DFT results

Q: What does GGA-PBEsol give for hexagonal gadolinium oxide (-3.6% (10-10) biaxial strain)?
A: The magnetic moment per atom is 2.80 μ_B/atom.

Task: estimate the r2SCAN+rVV10 result for ScCo4Zn [F-43m].
Answer: magnetic moment per atom 0.97 μ_B/atom

Q: What does HSE give for intermetallic NbCoGa2 [#123]?
A: The magnetic moment per atom is 0.27 μ_B/atom.

Q: What does MS0 give for barium strontium manganese oxide (Ba2SrMn2O8) [#166]?
A: The magnetic moment per atom is 0.31 μ_B/atom.

As measured, Fe3N (P6322) has a net moment of 1.5 μB/atom.
Q: What does WC give for Fe3N [P6322]?
A: The magnetic moment per atom is 1.51 μ_B/atom.

Q: What does DFT-LDA give for iron platinum rhodium germanide (FePtRhGe) [#216]?
A: The magnetic moment per atom is 0.74 μ_B/atom.

Q: What does r²SCAN give for Fe2Na2OTe2 [#139] (in the unit cell of Na2Fe2OSe2)?
A: The magnetic moment per atom is 1.14 μ_B/atom.

Q: What does LDA+U give for Cl2MnO2Sr2 [#139]?
A: The magnetic moment per atom is 0.71 μ_B/atom.